Calculated properties

| formula | space group | system | expt. | method | result |
|---|---|---|---|---|---|
| body-centered tetragonal In | - | under biaxial strain of +1.5% in the (100) plane | unstrained In (I4/mmm): plasma energy = 10.9 eV (unrestricted Drude plus two-Lorentz fit) | r²SCAN+SOC | electronic DOS in a window of about ±0.2 eV centered on the Fermi energy 0.404 states/eV per atom; ⟨v_F⟩ 16.33 10⁵ m/s; direction-averaged Drude plasma frequency 10.43 eV; directionally averaged resistivity–mean free path product 7.570 10⁻¹⁶ Ω m²; average in-plane stress (tensile positive) 1.030 GPa |
| rhombohedral Bi3 Ga5 P1 Sb1 | R3m | - | - | r2SCAN | mean atomic volume 28.9 Å³/atom |